| Compound | Symmetry | Method | Result | experiment |
|---|---|---|---|---|
| potassium silver chloride K3AgCl4 | #221 | PBEsol | isotropic shear modulus μ (Hill approximation) 10.78 GPa; E_VRH 28.15 GPa; largest normal-mode wavenumber at the simulation cell's Brillouin-zone center 195.5 cm-1; Poisson's ratio from the Hill-averaged bulk and shear moduli 0.306; longitudinal wave velocity of the polycrystalline aggregate 3.715 km/s; transverse elastic wave velocity in the polycrystal 1.966 km/s | - |
| ZnAl2S4 | Fd-3m | PBEsol | cell volume per atom 17.7 Å³ per atom | volume = 17.88 Å³/atom (diffraction) |